First-principles data

As measured, NbIr (P4/mmm) has a volume of 15.67 Å³/atom (diffraction). DFT (PBEsol) gives L10 NbIr a V/N of 15.6 Å³/atom.

PET-OMAD-S (machine-learned potential) predicts that Ca1 Hg1 O2 in R-3m, no. 166 (+4.5% uniaxial strain along [11-20]) has a V/N of 17.4 Å³/atom.

In experiments on Ni2 Si2 Zr1 (I4/mmm), the volume is 13.61 Å³/atom (diffraction). PET-OMat-S (machine-learned potential) gives Ni2 Si2 Zr1 in I4/mmm, no. 139 a V/N of 13.8 Å³/atom.

PET-OMAD-S (machine-learned potential) predicts that La1 O8 Si2 Ta1 in I-4, no. 82 has a V/N of 10.7 Å³/atom.

HSE06 hybrid DFT gives Pb1 S4 Sn2 Zn1 in Cm, no. 8 a V/N of 25.8 Å³/atom.

r²SCAN+D3(BJ)-ATM gives Br2 Fr2 I3 P1 in Cm, no. 8 a V/N of 45.6 Å³/atom.

DFT (PBEsol) predicts that C5 Ti4 W1 in I4/m, no. 87 has a V/N of 9.9 Å³/atom.

r2SCAN meta-GGA predicts that Ca3 Mg1 N4 Rh4 in I-42m, no. 121 has a V/N of 15.2 Å³/atom.

r²SCAN+rVV10 predicts that Cr2 N1 Ta1 in Cmmm, no. 65 has a V/N of 11.5 Å³/atom.

r2SCAN meta-GGA gives Cl6 Ge1 K2 Zn1 in R3, no. 146 (+1.5% biaxial strain in the (10-10) plane) a V/N of 32.2 Å³/atom.

DFT (PBEsol) gives Cd1 Pb4 S2 Se3 in Imm2, no. 44 a V/N of 35.0 Å³/atom.

HSE12s+SOC gives Co2 Cu2 In2 Ti1 Zr1 in P-4m2, no. 115 a V/N of 15.7 Å³/atom.

rVV10 predicts that Hf1 S4 Sn1 in P2/m, no. 10 has a V/N of 23.3 Å³/atom.

PET-OMat-S (machine-learned potential) gives Hf5FeS6 in P-31m (remark: not the ground state) a V/N of 16.6 Å³/atom.

DFT (PBEsol) gives WCu4 in R-3m a V/N of 12.5 Å³/atom.

DFT (PBEsol) predicts that Cs2AgTaSe4 in Fddd has a V/N of 34.1 Å³/atom.

DFT (PBEsol) predicts that B2 Ca1 O3 S3 Zr1 in P1, no. 1 has a V/N of 14.9 Å³/atom.

DFT (PBEsol) gives F5 Ga1 Li2 in P4/mmm, no. 123 a V/N of 13.6 Å³/atom.

r2SCAN meta-GGA gives Al1 Na1 O6 Pb1 Sn1 in R3, no. 146 a V/N of 11.7 Å³/atom.

In experiments on unstrained SrO2 (I4/mmm), the volume is 13.76 Å³/atom (diffraction). r2SCAN meta-GGA predicts that strontium peroxide in Cmcm, no. 63 (-2% uniaxial strain along [100]) has a V/N of 17.3 Å³/atom.

Experimentally, La2PdO4 (I4/mmm) has a volume of 14.82 Å³/atom (diffraction). DFT (PBEsol) gives T′-La2PdO4 a V/N of 14.5 Å³/atom.

DFT (PBEsol) predicts that Ag2 La1 Sb2 Sr1 in P-3m1, no. 164 has a V/N of 26.7 Å³/atom.

SevenNet-0 (machine-learned potential) predicts that C1 Hf2 Zr2 in P4/mmm, no. 123 has a V/N of 19.3 Å³/atom.

HSEsol predicts that Au1 Ir1 Sr4 in P4/mmm, no. 123 has a V/N of 33.1 Å³/atom.